{"formula": "CaSb10O10S6", "sg": "C2/c", "xc": "HSE06", "calculated smallest valence-to-conduction band separation at the same k-point [eV]": 2.55, "calculated band-gap energy (incl. SOC) [eV]": 2.49, "ρ [g/cc]": 4.76, "ΔE vs. competing phases [meV atom⁻¹]": 1, "observed": "density 4.99 g/cm³ (sarabauite, calculated from X-ray cell)"}
{"formula": "Ca2SF2", "sg": "P-3m1", "xc": "HSE06", "calculated smallest valence-to-conduction band separation at the same k-point [eV]": 4.77}
{"formula": "Ra2CuScO4", "sg": "P4/mmm", "xc": "HSE06", "calculated smallest valence-to-conduction band separation at the same k-point [eV]": 3.76, "calculated band-gap energy (incl. SOC) [eV]": 3.53}
{"formula": "ZrW2O8", "sg": "C2/m", "xc": "HSE06", "calculated smallest valence-to-conduction band separation at the same k-point [eV]": 4.77, "observed": "ZrW2O8 (P213): band gap 4.0 eV"}
{"formula": "Ca3La2Ag2ZrF18", "sg": "P3", "case": "no spin", "xc": "PBE0", "calculated smallest valence-to-conduction band separation at the same k-point [eV]": 6.73, "ρ [g/cc]": 4.81}
{"formula": "NaLi3Nb8O22", "sg": "P1", "xc": "r2SCANh", "calculated smallest valence-to-conduction band separation at the same k-point [eV]": 4.36, "calculated band-gap energy (incl. SOC) [eV]": 4.09, "ρ [g/cc]": 4.61, "ΔE vs. competing phases [meV atom⁻¹]": 36}
{"formula": "Li4GaF7", "sg": "P-1", "xc": "HSE06", "calculated smallest valence-to-conduction band separation at the same k-point [eV]": 8.88}
{"formula": "Cu2CdO4", "sg": "I41/a", "xc": "r2SCANh", "calculated smallest valence-to-conduction band separation at the same k-point [eV]": 1.43, "ρ [g/cc]": 6.82, "ΔE vs. competing phases [meV atom⁻¹]": 2}